Q: What does PBE0@PBE give for a (100)-oriented surface of Cd4HgTe5 (#82) (10.3 Å thick film)?
A: The electron affinity (EA) is 3.6 eV.

Task: estimate the LDA result for a (11-20)-oriented surface of CIn2S (#160) (7.6 Å thick film).
Answer: electron affinity (EA) 4.6 eV

Task: estimate the r2SCAN result for a zirconium substitutional on thorium (Zr_Th) in half-Heusler PtSnTh (1/8 substitution).
Answer: a 6.748 Å, mean distance between the dopant and its 4 nearest neighbours 2.789 Å and ΔV/V (per-atom volumes) -2.124 %

Q: What does RPBE+U give for a (001)-oriented surface of KMnS2 (#15) (12.2 Å thick film)?
A: The highest spin magnetic moment among all atomic sites is 4.075 μB.

Q: What does AM05 give for a neutral Mo-on-Te antisite in MoSTe (P-3m1) (under +3% of biaxial strain in the (0001) plane (on the ordered crystal's own axes), 24-atom cell) (remark: doubtful)?
A: The net spin magnetisation per cell is 2.001 μB.

Task: estimate the PBE+D3(BJ) result for Pb substituting for Ga in InGaTe2 (P-6m2) (1 in 8).
Answer: ΔE_sub 1.0 eV

Q: What does PBE give for InGaAlAs3 (P3m1)?
A: The enthalpy of formation is -0.3 eV/atom.

Task: estimate the PBEsol result for the (110) surface of RuCoZnGe (F-43m) (8.2 Å film).
Answer: work function φ 4.8 eV

Q: What does PBE give for Ge substituting for Al (8-fold site) in MnNi3Al4 (P4/mmm) (25% Ge)?
A: The DOS within ~0.4 eV of EF is 0.490 states/eV per atom, the DOS spin polarization near EF is -15.34 %, the net spin magnetisation per cell is 2.012 μB and the highest spin magnetic moment among all atomic sites is 2.026 μB.

Task: estimate the PET-OMAD-S+D3(BJ) (machine-learned potential) result for SSeSr2 (#123).
Answer: Debye temperature ΘD from the average sound velocity 295.2 K

Q: What does r2SCAN give for CGa2Mn6N (#123)?
A: The DOS within ~0.4 eV of EF is 0.616 states/eV per atom, the DOS spin polarization near EF is -36.90 % and the highest spin magnetic moment among all atomic sites is 3.034 μB.

Task: estimate the SevenNet-0 (machine-learned potential) result for alpha-GaLiO2.
Answer: V/N 9 Å³/atom
When GaLiO2 (Pna21) is measured, the volume is 10.75 Å³/atom (diffraction).

Q: What does LDA give for neutral antisite mercury on the manganese sublattice (Hg_Mn) in HgMnO3 (#221) (40 atoms/cell) (remark: doubtful)?
A: The DOS within ~0.4 eV of EF is 0.459 states/eV per atom and the DOS spin polarization near EF is 59.26 %.

Task: estimate the vdW-DF-C09 result for LaYO3 (P21/m).
Answer: enthalpy of formation -3.8 eV/atom

Task: estimate the r2SCAN result for a neutral aluminum vacancy defect (Vac_Al) in weberite-type AlF7Na2Ni (44 atoms/cell).
Answer: net spin magnetisation per cell 5 μB and highest spin magnetic moment among all atomic sites 1.151 μB

Q: What does PBE+D3(BJ) give for a (110)-oriented surface of α-ClCs (5.7 Å thick film) (remark: doubtful: it includes the strain energy of another functional's geometry)?
A: The specific surface energy is 0.2 J/m^2.